AgZnGaS3 (C2221), temperature: 300 by DFT-r2SCAN → phonon thermal conductivity along the c axis at 300 K from r2SCAN Boltzmann transport calculations 2.63 W/m·K
ZnIn2GeN4 (Pc), temperature: 300, grain: 20 by DFT-r2SCAN → phonon thermal conductivity along the c axis at 300 K from r2SCAN Boltzmann transport calculations 35.58 W/m·K
NdPtI (P-3m1), temperature: 300 by r²SCAN+rVV10 → phonon thermal conductivity along the c axis at 300 K from r2SCAN Boltzmann transport calculations 0.51 W/m·K
Al4CO4 (Cmc21), temperature: 300, grain: 55 by DFT-r2SCAN → phonon thermal conductivity along the c axis at 300 K from r2SCAN Boltzmann transport calculations 46.28 W/m·K
ordered Hg0.25Zn0.75Te (I-42m), temperature: 300 by DFT-r2SCAN → phonon thermal conductivity along the c axis at 300 K from r2SCAN Boltzmann transport calculations 2.64 W/m·K
ordered Mg0.75Zn0.25Te (I-42m), temperature: 300 by r²SCAN+rVV10 → phonon thermal conductivity along the c axis at 300 K from r2SCAN Boltzmann transport calculations 10.89 W/m·K
scandium indium sulfide Sc3InS6 (C2/c), temperature: 300 by r²SCAN+rVV10 → phonon thermal conductivity along the c axis at 300 K from r2SCAN Boltzmann transport calculations 2.75 W/m·K
Cu2MgSiSe2S2 (Pmn21), temperature: 300 by DFT-r2SCAN → phonon thermal conductivity along the c axis at 300 K from r2SCAN Boltzmann transport calculations 3.98 W/m·K
TiSn8GeO20 (Cmm2), temperature: 300 by DFT-r2SCAN → phonon thermal conductivity along the c axis at 300 K from r2SCAN Boltzmann transport calculations 20.74 W/m·K
chalcopyrite CuGaS2 (I-42d), temperature: 300 by r²SCAN+rVV10 → phonon thermal conductivity along the c axis at 300 K from r2SCAN Boltzmann transport calculations 13.50 W/m·K; vs measured: thermal conductivity = 9.3 W/(m K) (295 K)
GaAl2N3 (Cmc21), temperature: 300 by DFT-r2SCAN → phonon thermal conductivity along the c axis at 300 K from r2SCAN Boltzmann transport calculations 113.34 W/m·K, r2SCAN isotope effect P = (κ_pure − κ_nat)/κ_nat on the lattice thermal conductivity at 300 K 3.63 %
ordered CdSe0.5S0.5 (I-42d), temperature: 300 by r²SCAN+rVV10 → phonon thermal conductivity along the c axis at 300 K from r2SCAN Boltzmann transport calculations 5.95 W/m·K
magnesium indium sulfide MgIn2S4 (P4122), temperature: 300 by r²SCAN+rVV10 → phonon thermal conductivity along the c axis at 300 K from r2SCAN Boltzmann transport calculations 6.19 W/m·K
Bi3ScS6 (P21/m), temperature: 300 by r²SCAN+rVV10 → phonon thermal conductivity along the c axis at 300 K from r2SCAN Boltzmann transport calculations 1.11 W/m·K
magnesium zinc selenide MgZn2Se3 (Cmc21), temperature: 300, grain: 20 by DFT-r2SCAN → phonon thermal conductivity along the c axis at 300 K from r2SCAN Boltzmann transport calculations 13.40 W/m·K; vs measured: MgZn2Se3 (alloy, P63mc): thermal conductivity = 2.287 W/(m K) (295 K, photopyroelectric calorimetry)
ordered Mg0.8Zn0.2Se (Cmc21), temperature: 300 by DFT-r2SCAN → phonon thermal conductivity along the c axis at 300 K from r2SCAN Boltzmann transport calculations 13.99 W/m·K
marcasite-type FeP2 (Pnnm), temperature: 300 by DFT-r2SCAN → phonon thermal conductivity along the c axis at 300 K from r2SCAN Boltzmann transport calculations 88.91 W/m·K
Ge2ON2 (Cmc21), temperature: 300, grain: 20 by DFT-r2SCAN → phonon thermal conductivity along the c axis at 300 K from r2SCAN Boltzmann transport calculations 49.69 W/m·K
AlSiCN (Pmn21), temperature: 300 by DFT-r2SCAN → phonon thermal conductivity along the c axis at 300 K from r2SCAN Boltzmann transport calculations 234.51 W/m·K, r2SCAN isotope effect P = (κ_pure − κ_nat)/κ_nat on the lattice thermal conductivity at 300 K 2.61 %
Zn2SiTe4 (I-4), temperature: 300 by DFT-r2SCAN → phonon thermal conductivity along the c axis at 300 K from r2SCAN Boltzmann transport calculations 4.17 W/m·K
strontium gallium oxide Sr3Ga2O6 (I4/mmm), temperature: 300, grain: 20 by DFT-r2SCAN → phonon thermal conductivity along the c axis at 300 K from r2SCAN Boltzmann transport calculations 4.53 W/m·K
CuIn2AsTe2 (Cc), temperature: 300 by r²SCAN+rVV10 → phonon thermal conductivity along the c axis at 300 K from r2SCAN Boltzmann transport calculations 6.86 W/m·K
copper magnesium indium sulfide CuMg2InS4 (Pmn21), temperature: 300 by DFT-r2SCAN → phonon thermal conductivity along the c axis at 300 K from r2SCAN Boltzmann transport calculations 6.55 W/m·K
Ga2GeO5 (P-1), temperature: 300 by DFT-r2SCAN → phonon thermal conductivity along the c axis at 300 K from r2SCAN Boltzmann transport calculations 10.48 W/m·K
Ge2S3 (C2), temperature: 300 by r²SCAN+D4 → phonon thermal conductivity along the c axis at 300 K from r2SCAN Boltzmann transport calculations 1.26 W/m·K
CdZn4Te5 (I-4), temperature: 300 by DFT-r2SCAN → phonon thermal conductivity along the c axis at 300 K from r2SCAN Boltzmann transport calculations 7.52 W/m·K, r2SCAN isotope effect P = (κ_pure − κ_nat)/κ_nat on the lattice thermal conductivity at 300 K 2.17 %
copper beryllium gallium selenide CuBeGaSe3 (C2221), temperature: 300 by DFT-r2SCAN → phonon thermal conductivity along the c axis at 300 K from r2SCAN Boltzmann transport calculations 10.61 W/m·K
ordered Cd0.25Zn0.75S (I-42m), temperature: 300 by r²SCAN+rVV10 → phonon thermal conductivity along the c axis at 300 K from r2SCAN Boltzmann transport calculations 12.04 W/m·K
Zn3BeTe4 (I-42m), temperature: 300 by r²SCAN+rVV10 → phonon thermal conductivity along the c axis at 300 K from r2SCAN Boltzmann transport calculations 15.20 W/m·K
SiTeS (Pbcm), temperature: 300 by r²SCAN+rVV10 → phonon thermal conductivity along the c axis at 300 K from r2SCAN Boltzmann transport calculations 7.72 W/m·K
BaZnCl4 (I41/a), temperature: 300 by r²SCAN+rVV10 → phonon thermal conductivity along the c axis at 300 K from r2SCAN Boltzmann transport calculations 0.84 W/m·K
LaAsO4 (I41/amd), temperature: 300 by DFT-r2SCAN → phonon thermal conductivity along the c axis at 300 K from r2SCAN Boltzmann transport calculations 11.66 W/m·K